Calculated properties

According to DFT (PBE), SmScO3 (samarium scandate) (Pnma) has a V/N of 12.9 Å³ per atom. Measurements on it find a volume of 12.70 Å³/atom (diffraction). At the DFT (PBE) level, Nb5Ga4 (P63/mcm) shows a V/N of 16.8 Å³ per atom. Experiment gives it a volume of 16.60 Å³/atom (diffraction). According to DFT (PBEsol), LaVO3 (lanthanum vanadite) (R-3c) has a V/N of 11.5 Å³ per atom. In experiments on LaVO3 (Pnma), the volume is 12.08 Å³/atom (diffraction). At the r2SCAN meta-GGA level, CsZn3ScTe5 (R3m) shows a V/N of 31.7 Å³ per atom. According to DFT (PBE), Cs2AuSb (Cmcm) has a V/N of 44.1 Å³ per atom. According to r2SCAN meta-GGA, V4C2N (R-3m) has a V/N of 9.7 Å³ per atom. According to HSE06 hybrid DFT, Cs3AuC4 (I4/mmm) has a V/N of 35.4 Å³ per atom. At the r2SCAN+rVV10 level, LiYSiSe4 (Ama2) shows a V/N of 23.1 Å³ per atom. At the HSEsol level, Li4BaMgTe4 (P2/m) shows a V/N of 27.0 Å³ per atom. At the DFT (PBE) level, RaTe (radium telluride) (Fm-3m) shows a V/N of 48.0 Å³ per atom. At the r2SCAN+rVV10 level, AgInOCl2 (Cmcm) shows a V/N of 20.0 Å³ per atom. According to r2SCAN meta-GGA, MgMn2N2 (P42/nmc) has a V/N of 12.2 Å³ per atom. At the r2SCAN meta-GGA level, Y2Mn3Ni (R-3m) shows a V/N of 18.5 Å³ per atom. At the r2SCAN meta-GGA level, Ca4FeCo(CN)4 (C2/m) shows a V/N of 14.4 Å³ per atom. According to r2SCAN+D4, S7O (heptasulfur monoxide) (P21) has a V/N of 23.3 Å³ per atom. According to r2SCAN+U+rVV10, Cr2VO6 (P42/mnm) has a V/N of 9.6 Å³ per atom. At the r2SCAN+D4 level, SOF2 (thionyl fluoride) (Pnma) shows a V/N of 15.7 Å³ per atom. At the vdW-DF3-opt2 level, LiScO (P4/nmm) shows a V/N of 12.8 Å³ per atom. At the r2SCAN meta-GGA level, Hf3Ni2OsAl3 (P-62m) (no spin) shows a V/N of 16.0 Å³ per atom. At the r2SCAN+rVV10 level, NaMn2SbS (I41md) shows a V/N of 22.9 Å³ per atom. According to r2SCAN meta-GGA, NaReO4 (sodium perrhenate) (I41/a) has a V/N of 13.8 Å³ per atom. According to r2SCAN meta-GGA, CoMnS2 (P-4m2) has a V/N of 19.6 Å³ per atom. According to r2SCAN+rVV10, NbSeCl (P21/m) has a V/N of 22.4 Å³ per atom. At the DFT (PBE) level, Ba2InBSe5 (Pmc21) shows a V/N of 30.8 Å³ per atom. According to r2SCAN meta-GGA, Co3FeS8 (R-3) has a V/N of 13.8 Å³ per atom. At the r2SCAN meta-GGA level, Ru2SiTe4 (Fd-3m) shows a V/N of 25.3 Å³ per atom. At the DFT (PBEsol) level, MnRhPtZn (P4mm) shows a V/N of 13.6 Å³ per atom. At the r2SCAN+U level, La2Ni2O5 (C2/c) shows a V/N of 12.7 Å³ per atom. At the r2SCAN+rVV10 level, Cs2SiH2Br4 (P4/mmm) shows a V/N of 32.4 Å³ per atom. At the r2SCAN+D4 level, AlOBr (aluminium oxybromide) (P21/c) shows a V/N of 21.2 Å³ per atom. At the DFT (PBE) level, Ni8Ga (I4/mmm) shows a V/N of 11.1 Å³ per atom. At the DFT (PBE) level, Sr2GaSbO6 (I4/m) shows a V/N of 12.7 Å³ per atom.